According to MACE-MPA-0 (machine-learned potential), a vanadium substitutional on W in trigonal Mo1 S2 Te2 W1 (P3m1) (1 in 4) (remark: doubtful: it includes the strain energy of another functional's geometry) has a substitution energy E_sub of -0.3 eV. At the rVV10 level, a neutral Se antisite on the Ge site in rhombohedral Ge1 Sc2 Se2 Te2 (R3m) (28-atom cell) shows a density of states N(E) averaged over approximately EF ± 0.4 eV of 0.256 states/eV per atom. According to DFT-PBE, a neutral H interstitial in Si2CGe (P3m1) (32-atom cell, from the pure elements) (remark: doubtful: it includes the strain energy of another functional's geometry) has a defect formation energy of 0.6 eV. At the DFT (LDA) level, a (010)-oriented surface of orthorhombic As1 Ga3 P2 (Imm2) (17.5 Å film) shows an IP of 5.2 eV. At the DFT-PBE level, a (010)-oriented surface of monoclinic Al2 Ni1 (P21/m) (7.0 Å film) shows a surface energy of 1.1 J/m^2. At the r²SCAN+D3(BJ) level, a (11-20)-oriented surface of trigonal As1 In3 P2 (P3m1) (6.4 Å film) shows an IP of 5.3 eV. At the r²SCAN+rVV10 level, a sheet of tetragonal germanium monoxide (P4/nmm) (2 layers) shows a me* of 0.37 m0. Experiment gives ZrO2 (P21/c) a formation enthalpy of -262.3 kcal/mol (monoclinic, 298 K). At the revPBE level, monoclinic zirconium dioxide (remark: doubtful: it includes the strain energy of another functional's geometry) shows an E_f of -3.3 eV/atom. Experiment gives the (10-10) surface of ZnO (P63mc) an electron affinity of 4.6 eV ((10-10) face). At the r²SCANh+D4 level, a (10-10)-oriented surface of wurtzite zinc oxide (P63mc) (11.4 Å film) shows an electron affinity of 4.4 eV. In the lab, bulk InGaO3 (β-Ga2O3 type, C2/m) shows a band gap of 3.3 eV (approximate). At the PBE+D3(BJ) level, a (001)-oriented surface of β-InGaO3 (11.8 Å film) shows a calculated bandgap energy of 0.6 eV. At the r²SCAN+D3(BJ) level, a sheet of rhombohedral Bi2 Se1 Te2 (R3m) (1 layer) (remark: doubtful) shows an electron affinity of 4.7 eV. At the DFT-PBE level, rhombohedral Mg2 O6 Si1 Sn1 (R3) shows a me* of 0.35 m0. At the DFT-r2SCAN level, a neutral missing Hf atom in tetragonal Hf1 N3 Ti2 (I4/mmm) (30-atom cell) shows an average displacement of first-nearest-neighbor atoms away from the defect site of 0.093 Å and a maximum displacement of a host atom from its unrelaxed position of 0.139 Å. Experimentally, BiTeCl (P63mc) has a formation enthalpy of -165 kJ/mol (give or take 0.023, at 298 K, from vapour pressures). At the DFT (LDA) level, hexagonal bismuth tellurochloride (P63mc) (remark: doubtful: it includes the strain energy of another functional's geometry) shows an E_f of -0.7 eV/atom. According to DFT-PBEsol, Sr3CaMg8 (P3m1) has a mean atomic volume of 30 Å^3/atom. According to HSE06@PBE, a sheet of orthorhombic As1 O4 P1 (Pnma) (3 layers) has an IP of 10.0 eV. According to DFT-r2SCAN, a (101)-oriented surface of C16 Zr2Ni (I4/mcm) (4.1 Å film) has an electron work function of 3.6 eV. According to DFT-PBEsol, orthorhombic Nb1 Si4 Ti1 (F222) has an E_f of -0.7 eV/atom. According to DFT-PBEsol, the neutral O interstitial in tetragonal As1 K1 Mn1 (P4/nmm) (24-atom cell) has a total magnetization of the cell of 0.669 Bohr magnetons and a largest atomic spin magnetic moment of 3.435 Bohr magnetons. At the DFT (LDA) level, a (110)-oriented surface of chalcopyrite MgSnAs2 (I-42d) (8.7 Å film) (remark: doubtful: it includes the strain energy of another functional's geometry) shows a surface energy of 0.7 J/m^2. At the PBE+D3 level, orthorhombic I2 O1 Sr2 (Ibam) (remark: doubtful: it includes the strain energy of another functional's geometry) shows an E_f of -2.4 eV/atom. According to DFT-r2SCAN, a neutral missing Si atom in tetragonal C2 Si1 Sn1 (P-4m2) (32-atom cell, from the pure elements) has a defect formation energy of 7.3 eV. At the DFT-PBEsol level, a (010)-oriented surface of orthorhombic S3 Sn1 Sr1 (Pnma) (3.9 Å film) shows an average nearest-neighbor distance ⟨dNN⟩ of 2.487 Å, a slab thickness between the outermost nuclei of 3.135 Å and a minimum nearest-neighbour distance of 2.352 Å. At the revPBE+D3(BJ) level, an I substitutional on S (site 2 of 3) in orthorhombic Bi1 Cu3 S3 (P212121) (1 in 12) shows a calculated energy gap between occupied and unoccupied states of 0.000 eV. According to HSE06+D3(BJ), a (11-20)-oriented surface of hexagonal Ag1 As1 Ba1 (P63/mmc) (11.4 Å film) has a calculated min. direct gap of 0.621 eV. According to r²SCAN+D3(BJ)-ATM, hexagonal Br1 Mo1 P1 (P63mc) has a mean atomic volume of 19 Å^3/atom. At the PET-OMat-S (machine-learned potential) level, the (001) surface of RhGe (Pnma) (13.0 Å film) shows a surface energy of 1.4 J/m^2. Measurements on InSe (R3m) find a work function of 4.5 eV ((001) face, XPS secondary-electron cutoff). At the PBE+D3(BJ) level, a (010)-oriented surface of orthorhombic indium monoselenide (Pnnm) (16.6 Å film) shows an electron work function of 4.2 eV. At the PBE+D3(BJ) level, a neutral missing S atom in trigonal S1 Se3 Ti2 (P3m1) (24-atom cell) shows an average displacement of first-nearest-neighbor atoms away from the defect site of 0.163 Å and a maximum displacement of a host atom from its unrelaxed position of 0.166 Å. According to DFT-PBE, a (110)-oriented surface of tetragonal Fe1 Ni1 Sn1 Zn1 (P4mm) (4.3 Å film) has a density of states N(E) averaged over approximately EF ± 0.2 eV of 0.800 states/eV per atom, a spin polarization around the Fermi energy of -27.85 % and a largest atomic spin magnetic moment of 2.531 Bohr magnetons. In the lab, undoped TaFeSb (F-43m) shows a band gap of 0.53 eV (room-temperature FTIR reflectance). According to LAK, a neutral Fe antisite on the Sb site in half-Heusler TaFeSb (24-atom cell) (remark: doubtful: the moment doesn't fit the electron count, so bands are partly filled on this k-mesh) has a calculated largest eigenvalue gap in the neighborhood of the Fermi level of 0.274 eV and a calculated energy gap between occupied and unoccupied states of 0.000 eV. At the DFT-r2SCAN level, a neutral missing Ge atom (site 1 of 2) in monoclinic GST (Cm) (36-atom cell, from the pure elements) (remark: doubtful: it includes the strain energy of another functional's geometry) shows a defect formation energy of 0.3 eV.